Experiment gives Sb (Pm-3m) a volume of 31.55 Å³/atom (diffraction).
Q: What does PBE+D3(BJ) give for simple cubic Sb?
A: The mean atomic volume is 28.6 A^3/atom.

Q: What does r²SCAN+rVV10 give for hexagonal Ge2Bi2Te5 (#164) ((0001) plane strained biaxially by -1%)?
A: The perpendicular strain ε_⊥ along the (0001) normal is 0.984 %.

Task: estimate the DFT-PBEsol result for monoclinic C7Sn (#8).
Answer: minimum optical phonon frequency ω_min at the Γ point (imaginary modes negative) 65.09 cm⁻¹

Experiment gives RbZn4As3 (P4/mmm) a volume of 22.52 Å³/atom (200 K, diffraction).
Task: estimate the DFT (LDA) result for tetragonal RbZn4As3 (#123).
Answer: mean atomic volume 20.9 A^3/atom

Q: What does MACE-MPA-0 (machine-learned potential) give for PbSrHf2O6 (Pmm2) (remark: without LO-TO splitting)?
A: The ω_max(Γ) is 752 cm⁻¹.

Task: estimate the DFT-PBEsol result for tetragonal La2RuAlO6 (#123).
Answer: DOS within ~0.2 eV of E_F 0.286 states/eV per atom

Q: What does r²SCAN+D3(BJ)-ATM give for monoclinic Mo4Se4TeS3 (#8) (ε_[100] = +3%, uniaxial)?
A: The conduction-band effective mass is 0.60 mₑ.

Task: estimate the DFT (r2SCAN) result for tetragonal SrCaRu2O6 (#123).
Answer: near-E_F spin polarization -71.90 %

Q: What does GFN1-xTB (tight binding) give for Ge3C (R3m)?
A: The mean atomic volume is 18.6 A^3/atom.

Q: What does DFT (LDA) give for rhombohedral NaTaO3 (#148) (remark: doubtful)?
A: The harmonic mean of the directional hole effective masses is 2.323 mₑ.

Task: estimate the DFT-PBEsol result for trigonal Cs2AuMnCl6 (#164) (at 4 gigapascals).
Answer: calculated E_gap 0.00 eV

Q: What does PET-OMAD-S (machine-learned potential) give for Nb2C (P-3m1) (-1.5% uniaxial strain along [11-20])?
A: The mean atomic volume is 13.7 A^3/atom.

Q: What does DFT (r2SCAN) give for cubic AgWO3 (#221)?
A: The mean atomic volume is 11.8 A^3/atom.

Task: estimate the PBE+U result for orthorhombic Eu3ScBi5 (#63).
Answer: maximum local spin moment 6.750 Bohr magnetons

Experimentally, Fe (Im-3m) has a shear modulus of 81.4 GPa (α), a Young's modulus of 200 GPa (bcc, 298 K) and a C11 of 237 GPa (α, single crystal).
Q: What does DFT (r2SCAN) give for bcc Fe?
A: The DOS within ~0.2 eV of E_F is 0.751 states/eV per atom, the mean Fermi velocity ⟨v_F⟩ is 4.436 10⁵ m/s, the near-E_F spin polarization is -67.50 %, the Voigt–Reuss–Hill shear modulus is 66.60 GPa, the polycrystalline Young's modulus (Hill) is 178.1 GPa and the stiffness matrix element C11 is 230.5 GPa.

Task: estimate the DFT (LDA) result for a 2D sheet of MnFeBr4 (uniaxial ΔL/L_0 = +1% along the in-plane direction orthogonal to a shortest lattice vector).
Answer: vacuum work function 5.57 eV

Task: estimate the GFN1-xTB (tight binding) result for Ga3SbN4 (Cm) (remark: without LO-TO splitting).
Answer: ω_max(Γ) 600 cm⁻¹

Task: estimate the HSE06@PBE result for orthorhombic Ga3AlSb4 (#25) (ε_[010] = +0.75%, uniaxial).
Answer: calculated E_gap 0.86 eV

Task: estimate the HSE06@PBE result for orthorhombic AgMg2GaSe4 (#31) (+3.6% equibiaxial strain in (010), other strain components zero).
Answer: calculated E_g^dir 2.176 eV

Q: What does DFT-PBEsol give for trigonal WSiC2 (#156) (+1% equibiaxial strain in (0001), other strain components zero)?
A: The calculated E_gap is 0.00 eV.

Q: What does DFT-PBE give for NaCu4S3 (P4/mmm)?
A: The DOS within ~0.2 eV of E_F is 0.428 states/eV per atom.

Q: What does PET-OMat-S (machine-learned potential) give for cubic Ac2ZnPb (#225)?
A: The bulk elastic modulus is 36 GPa.

Q: What does DFT-PBEsol give for rhombohedral Pb4Sn3Se7 (#160)?
A: The calculated E_gap is 0.00 eV.

Task: estimate the RPBE result for orthorhombic TiTaMoAl9 (#42).
Answer: DOS within ~0.4 eV of E_F 0.263 states/eV per atom

Task: estimate the DFT-PBEsol result for hexagonal Sn (#194).
Answer: DOS within ~0.2 eV of E_F 0.046 states/eV per atom

Experiment gives BaB6 (Pm-3m) a volume of 11.11 Å³/atom (diffraction).
Task: estimate the DFT (r2SCAN) result for BaB6 (Pm-3m).
Answer: mean atomic volume 11.1 A^3/atom

Q: What does DFT-PBEsol give for CaF2-type NiSi2 (at 4.5 gigapascals) (remark: without LO-TO splitting)?
A: The ω_max(Γ) is 352 cm⁻¹.

Measurements on TiAg (P4/mmm) find a volume of 17.17 Å³/atom (diffraction).
Task: estimate the DFT-PBEsol result for γ-CuTi-type TiAg.
Answer: mean atomic volume 16.4 A^3/atom

Task: estimate the LAK result for monoclinic Al2InN3 (#12).
Answer: calculated E_g^dir 3.595 eV

Q: What does PBE+D3(BJ) give for trigonal In4TeSeS2 (#156)?
A: The stiffness matrix element C44 is 11.33 GPa and the Poisson's ratio ν_H in the Hill approximation is 0.269.

Q: What does GFN1-xTB (tight binding) give for trigonal Ge5Si3 (#156) (ε = +1% along [11-20], all other strain components zero)?
A: The elastic strain energy is 0.926 meV/atom and the uniaxial stress σ (positive in tension) is 1.245 GPa.

Q: What does PBE0@PBE give for ZrPtS4 (C2/m)?
A: The calculated E_gap is 1.74 eV.